Simulation summary

[rigid-ion Morse (force field)] magnesium oxide, +1.6% biaxial strain parallel to (001): V/N = 9.7 A^3/atom [measured: unstrained MgO (Fm-3m): volume = 9.35 Å³/atom (300 K, diffraction)]
[PBEsol] HfZrTi2O8 (No. 35): V/N = 11.4 A^3/atom
[LDA] α-Sn (Fd-3m): V/N = 33.0 A^3/atom [measured: volume = 34.19 Å³/atom (diffraction)]
[PBE] Ba2MnMoO6 (No. 225), at a pressure of 4 GPa: V/N = 13.2 A^3/atom [measured: Ba2MnMoO6 (Fm-3m) at ambient pressure: volume = 13.62 Å³/atom (diffraction)]
[revPBE] NiCu2Al (No. 216): V/N = 12.4 A^3/atom
[revPBE+D3(BJ)] Ga2TeSe (No. 160): V/N = 27.5 A^3/atom
[PET-MAD-S 1.6+D3(BJ) (machine-learned potential)] Ba2ZrTiO6 (No. 123), +2% [001] uniaxial strain: V/N = 13.8 A^3/atom
[PET-OMat-S (machine-learned potential)] Pb7SeTe6 (No. 12), -0.8% biaxial strain parallel to (001): V/N = 34.4 A^3/atom
[PBE] lead zirconate (No. 38): V/N = 15.1 A^3/atom [measured: volume = 14.36 Å³/atom (diffraction)]
[PBEsol] o-Ni4B3, -1% biaxial strain parallel to (001): V/N = 8.1 A^3/atom [measured: unstrained Ni4B3 (Pnma): volume = 8.36 Å³/atom (diffraction)]
[PBE+D3(BJ)] InGaSeTe (No. 160), -1.5% biaxial strain parallel to (0001): V/N = 29.0 A^3/atom
[PBE] ZrTiV2Co4Si4 (Pm): V/N = 13.0 A^3/atom
[PBEsol] Ba3SrTa2O9 (P-3m1): V/N = 15.4 A^3/atom [measured: Ba3SrTa2O9 (P63/mmc): volume = 16.34 Å³/atom (diffraction)]
[PBEsol] TiTa8AlC6 (No. 187): V/N = 12.8 A^3/atom
[PET-MAD-S 1.6 (machine-learned potential)] In7P (P-6m2) (remark: doubtful: it relaxed to a cell whose proportions differ from the given one's by over 8%): V/N = 25.1 A^3/atom
[PET-MAD-S 1.6 (machine-learned potential)] orthorhombic barium orthosilicate (No. 62), at a pressure of 8 GPa: V/N = 14.7 A^3/atom [measured: Ba2SiO4 (Pnma) at ambient pressure: volume = 15.84 Å³/atom (diffraction)]
[rev-vdW-DF2] Pt2SSe3 (No. 10): V/N = 20.1 A^3/atom
[CHGNet 0.3.0 (machine-learned potential)] YNbPtZn (No. 6) (remark: doubtful: it relaxed to a cell whose proportions differ from the given one's by over 8%): V/N = 19.7 A^3/atom
[MACE-MPA-0 (machine-learned potential)] InGa2Al3Sb6 (No. 6): V/N = 30.8 A^3/atom
[PBE] In2Al2O3S3 (No. 146), at a pressure of 5 GPa: V/N = 14.3 A^3/atom
[PBE+D3] InB3P2Sb2 (No. 6): V/N = 17.8 A^3/atom
[PBEsol] ThCr2Si2-type BaPd2As2, +2.4% biaxial strain parallel to (001): V/N = 21.2 A^3/atom
[PBE] cesium (No. 229): V/N = 117.1 A^3/atom [measured: volume = 110.45 Å³/atom (5 K, diffraction)]
[PBEsol] manganese telluride (No. 194): V/N = 21.1 A^3/atom [measured: MnTe (Fm-3m): volume = 26.73 Å³/atom (diffraction)]
[CHGNet 0.3.0 (machine-learned potential)] BaSrTi2O6 (P4/mmm), -0.8% uniaxial strain along [110]: V/N = 12.7 A^3/atom
[PET-OMat-S (machine-learned potential)] Mn6GaBi (No. 187), +1.6% [0001] uniaxial strain: V/N = 13.8 A^3/atom
[PBEsol] CoTi (Pm-3m) (remark: not the ground state): V/N = 12.7 A^3/atom
[PBEsol] AlGaO3 (No. 161): V/N = 9.1 A^3/atom
[PBEsol] tantalum (No. 229): V/N = 17.7 A^3/atom [measured: volume = 18.01 Å³/atom (diffraction)]
[PBE] B2 TiRu: V/N = 14.6 A^3/atom [measured: volume = 14.47 Å³/atom (diffraction)]
[PET-MAD-S 1.6 (machine-learned potential)] TaMoN (P4/nmm), +0.8% uniaxial strain along [100]: V/N = 12.4 A^3/atom [measured: unstrained TaMoN (P4/nmm): volume = 12.34 Å³/atom (diffraction)]
[PET-MAD-S 1.6 (machine-learned potential)] In2AlBi3 (No. 156): V/N = 36.2 A^3/atom